{"compound": "Cd5HgS5Se", "space_group": "P3m1", "system": "at 0.5 GPa", "method": "r²SCAN", "lattice constant a [angstrom]": 4.187, "unit cell dimension c [angstrom]": 20.43, "calculated density [g/cc]": 5.364, "mean nearest-neighbour distance [angstrom]": 2.551, "average Hg-site bond length (4 nearest neighbors) [angstrom]": 2.587}
{"compound": "zinc-blende cadmium sulfide", "system": "(111) plane strained biaxially by +3%", "method": "PBE", "remark": "without LO-TO splitting", "highest-frequency Γ mode without LO–TO splitting [cm^-1]": 208, "experimental value": "CdS (F-43m): highest zone-centre phonon 246 cm⁻¹ (film, 4.1 nm, 100 K, in situ resonant Raman)"}
{"compound": "gamma-indium monoselenide", "method": "HSE06@PBE", "calculated band gap [eV]": 0.85, "experimental value": "band gap 1.32 eV (rhombohedral, indirect)"}
{"compound": "K2NiF4", "space_group": "I4/mmm", "method": "PBE", "remark": "not the ground state", "lattice constant a [angstrom]": 4.085, "unit cell dimension c [angstrom]": 13.21, "calculated density [g/cc]": 3.208, "mean nearest-neighbour distance [angstrom]": 2.213, "experimental value": "a = 4.006, c = 13.076 Å (tetragonal, X-ray powder diffraction)"}
{"compound": "magnesium metasilicate", "space_group": "C2/m, no. 12", "method": "PET-MAD-S 1.6 (machine-learned potential)", "atomic volume [Å³/atom]": 10.0, "experimental value": "MgSiO3 (Pbca): volume 10.41 Å³/atom (diffraction)"}
{"compound": "Ge2Y2Te5", "space_group": "P-3m1", "method": "r²SCAN", "remark": "doubtful: it includes the strain energy of another functional's geometry", "E_form [eV per atom]": -0.87}
{"compound": "Al1 Ga2 N3", "space_group": "I-4m2, no. 119", "system": "strained +1.5% in shear between [100] and [001]", "method": "PBEsol", "frequency of the lowest Γ-point optical mode (negative values denote imaginary frequencies) [cm^-1]": 172.9, "mean high-frequency relative permittivity": 5.407, "long-wavelength index of refraction (isotropic average)": 2.325}
{"compound": "Al2 In3 N1 Sb4", "space_group": "R3m, no. 160", "method": "PBEsol", "E_form [eV per atom]": 0.11}
{"compound": "zinc-blende GaAs", "space_group": "F-43m", "method": "SCAN", "directional harmonic mean hole mass ⟨1/m_h*⟩⁻¹ [m_0]": 0.089, "experimental value": "hole mass 0.51 m_e (300 K)"}
{"compound": "B2 Ga3 In1 N6", "space_group": "P3m1, no. 156", "method": "PET-OMAD-S (machine-learned potential)", "E_form [eV per atom]": -0.33}
{"compound": "MnP-type cobalt arsenide", "system": "(001) plane strained biaxially by +3%", "method": "PBE", "mean density of states in a window of roughly ±0.2 eV centred on E_F [states/eV per atom]": 0.672, "spin polarization near the Fermi level [%]": 0.29, "largest on-site spin moment [Bohr magnetons]": 0.054, "strain energy [meV atom⁻¹]": 19.16, "average of the two in-plane principal stresses (tension taken as positive) [GPa]": 7.317}
{"compound": "Ba1 O6 Sn1 Sr1 Ti1", "space_group": "Pmmm, no. 47", "system": "(100) plane strained biaxially by +1.2%", "method": "LDA", "calculated direct band gap [eV]": 2.929}
{"compound": "tin carbide", "space_group": "P6_3mc, no. 186", "system": "+3% biaxial (0001) strain at constant perpendicular cell length", "method": "r²SCAN", "electron band mass [m_0]": 0.06}
{"compound": "Ag1 Ge1 Pd2", "space_group": "Fm-3m, no. 225", "method": "r²SCAN", "remark": "doubtful: it includes the strain energy of another functional's geometry", "E_form [eV per atom]": -0.21}
{"compound": "Br1 Cl1 In1 K1", "space_group": "Amm2, no. 38", "method": "rev-vdW-DF2", "calculated density [g/cc]": 3.571, "mean nearest-neighbour distance [angstrom]": 3.068, "lattice constant a [angstrom]": 4.916, "lattice constant b [angstrom]": 4.196, "unit cell dimension c [angstrom]": 12.14, "average K-site bond length (3 nearest neighbors) [angstrom]": 3.227}
{"compound": "tin", "space_group": "Pm-3m, no. 221", "method": "PW91", "atomic volume [Å³/atom]": 29.4, "experimental value": "Sn (I41/amd): volume 27.05 Å³/atom (diffraction)"}